* monoclinic CrCsP$_{2}$Se$_{7}$ (C2, no. 5), -0.5% strain applied along the [100] axis: PBE0 highest spin moment of any atom 3.151 μ_B
* Mn2PBr (Cm): HSEsol highest spin moment of any atom 4.166 μ_B
* HfTi2VO8 (Cmmm), +0.8% biaxial strain in the (010) plane: DFT (LDA) highest spin moment of any atom 0.806 μ_B, E$_{strain}$ 2.483 meV per atom, average in-plane stress (σ$_{xx}$ + σ$_{yy}$)/2 (tensile > 0) 5.067 GPa
* orthorhombic Fe$_{2}$MnO$_{3}$ (Cmmm, no. 65): PBE+U highest spin moment of any atom 4.610 μ_B
* rhombohedral Mn$_{3}$NiCu$_{2}$O$_{8}$ (R$\bar{3}$m, no. 166): DFT (r2SCAN) highest spin moment of any atom 3.280 μ_B
* manganese metagermanate ilmenite: WC highest spin moment of any atom 4.289 μ_B; vs measured: ordered moment = 4.6 μB (for Mn, at 4.2 K, by neutron diffraction, on a powder)
* low-temperature 4H-strontium manganese trioxide: DFT-PBE (remark: not the ground state) highest spin moment of any atom 2.757 μ_B; vs measured: ordered moment = 2.27 μB (4-layer polytype, for Mn, neutron powder diffraction)
* orthorhombic NiPtCsF$_{6}$ (Imma, no. 74): DFT (r2SCAN) highest spin moment of any atom 1.760 μ_B
* orthorhombic MoIrO$_{4}$ (Cmmm, no. 65): DFT-PBE (remark: not the ground state; doubtful) highest spin moment of any atom 0.615 μ_B
* CrAsO4 (Cmcm): DFT (LDA) (remark: not the ground state) highest spin moment of any atom 2.333 μ_B
* Gd3CSb (Pm-3m), +2.25% shear strain between [110] and [001]: DFT-PBE highest spin moment of any atom 6.832 μ_B, E$_{strain}$ 1.592 meV per atom, shear stress 0.936 GPa
* monoclinic manganous bromide (MnBr$_{2}$) (C2/m, no. 12), lattice fixed to that of MnCl$_{2}$: DFT (LDA) highest spin moment of any atom 4.363 μ_B; vs measured: unstrained MnBr2 (trigonal, P-3m1): ordered moment = 5 μB (for Mn, 1.35 K)
* MnCr2O4 (Fd-3m): DFT-PBEsol highest spin moment of any atom 3.689 μ_B
* monoclinic CrCoNa$_{2}$O$_{4}$ (C2/c, no. 15): PBE+U highest spin moment of any atom 2.920 μ_B
* orthorhombic PbMn$_{2}$O$_{4}$ (Ama2, no. 40): DFT (r2SCAN) highest spin moment of any atom 3.750 μ_B
* tetragonal FeRuSr$_{2}$O$_{6}$ (P4/mmm, no. 123): HSEsol highest spin moment of any atom 3.963 μ_B
* cubic cobalt(II) aluminate (CoAl$_{2}$O$_{4}$) (Fd$\bar{3}$m, no. 227): DFT-PBEsol highest spin moment of any atom 2.305 μ_B; vs measured: ordered moment = 1.9 μB (spinel, for Co, collinear, along [001])
* rhombohedral Ni$_{14}$Co$_{3}$FeY$_{6}$ (R3m, no. 160): DFT-PBE highest spin moment of any atom 2.580 μ_B
* monoclinic Fe$_{2}$Rb$_{4}$Cs$_{2}$O$_{5}$ (C2/m, no. 12): PBE+U highest spin moment of any atom 3.650 μ_B
* Rb7CrAs4 (Pmn21): DFT-PBE highest spin moment of any atom 1.490 μ_B
* H$_{2}$MnO$_{2}$, nanosheet, under an in-plane biaxial strain of +1%: PW91 highest spin moment of any atom 4.620 μ_B, E$_{strain}$ 0.865 meV per atom, avg. in-plane σ$_{2D}$ (tension > 0) 0.721 N/m
* tetragonal FeTl$_{2}$F$_{4}$ (P4$_{1}$22, no. 91): DFT (r2SCAN) highest spin moment of any atom 3.690 μ_B
* normal spinel manganese gallium oxide: RPBE (remark: not the ground state) highest spin moment of any atom 4.206 μ_B; vs measured: ordered moment = 3.6 μB (spinel, for Mn, Mn2+ on tetrahedral A sites, neutron diffraction)
* TiRuO4 (Pmn21): DFT-PBEsol highest spin moment of any atom 0.038 μ_B
* orthorhombic VTaO$_{4}$ (Cmmm, no. 65): DFT-PBE (remark: doubtful) highest spin moment of any atom 1.446 μ_B
* trigonal FeCu$_{2}$OF$_{5}$ (P3$_{1}$, no. 144): PBE+U highest spin moment of any atom 4.300 μ_B
* spinel cadmium dichromium tetraoxide, ↑↓↑↓ spin stacking of (001) planes: DFT-PBE highest spin moment of any atom 3.024 μ_B
* corundum V2O3 (R-3c), +4.5% shear strain between [11-20] and [1-100]: DFT-PBE highest spin moment of any atom 1.051 μ_B; vs measured: unstrained V2O3 (R-3c): ordered moment = 1.2 μB (for V)
* tetragonal NiIr$_{5}$Sc$_{2}$B$_{2}$ (P4/mbm, no. 127): DFT-PBE highest spin moment of any atom 0.460 μ_B
* Hf3Ni2Si3 (Cmcm): DFT-PBE highest spin moment of any atom 0.000 μ_B
* cubic Mn$_{2}$MgS$_{4}$ (Fd$\bar{3}$m, no. 227): HSE03 (remark: doubtful: the run may have ended in a false, metastable or unconverged electronic or spin state) highest spin moment of any atom 2.120 μ_B
* orthorhombic VCaBO$_{4}$ (Ccc2, no. 37): PBE+U highest spin moment of any atom 1.910 μ_B